Crystal, Symmetry, measured, Functional, Result
ordered K0.5Na0.5Te, P63/mmc, -, r2SCAN+rVV10, static k value 7.0
Hg2Te3O8, C2/c, -, HSE06, average volume per atom 18.4 Å^3/atom
LaTi2O5F, Pnma, -, HSE06, calculated direct gap Eg^dir 4.62 eV
Sr4IrPt3, P-3m1, -, r2SCAN+rVV10, "current spin polarization P (majority minus minority) 0.0 %; square root of the Fermi-surface average of v_F² 4.58 10⁵ m/s; ωp,min over all directions 2.13 eV; bulk resistivity times mean free path, ρ0λ 26.9 10⁻¹⁶ Ω m²; ρ0λ along the optimal transport axis 14.1 10⁻¹⁶ Ω m²; worst-axis ρλ product 49.6 10⁻¹⁶ Ω m²"
Hg2AsOF5, Pm, -, r2SCAN+D4, calculated energy band gap 2.76 eV
NiTe, R3m, NiTe (P63/mmc): volume = 18.45 Å³/atom (diffraction), r2SCAN+rVV10, average volume per atom 18.8 Å^3/atom
ordered LaNiAs0.5P0.5, P-6m2, -, r²SCAN, ρ_calc 6.99 g/cm³; energy relative to competing phases 30 meV per atom; cohesive energy per atom 5.12 eV/atom; density of states at the Fermi level 0.34 per eV per atom
LaCu2Al3, P6/mmm, -, PBEsol, average volume per atom 17.3 Å^3/atom
AgAlSnS4, I-4, -, r2SCAN+rVV10, average volume per atom 23.3 Å^3/atom
Ti2CN, R-3m, -, r²SCAN, logarithmic average phonon frequency ω_log in r2SCAN 42.9 meV; clean-limit London penetration depth (r2SCAN) 38 nm; r2SCAN superconducting coherence length in the clean limit 321 nm; relative spread of the superconducting gap Δk across the Fermi surface in r2SCAN 56 %; electron–phonon coupling constant times mean square phonon energy in r2SCAN 1208 meV²
KPtP, P63/mmc, -, r²SCAN, average volume per atom 23.9 Å^3/atom
SrGaN, P4/nmm, -, PBEsol, phonon-limited TCR at 300 K 0.37 % per K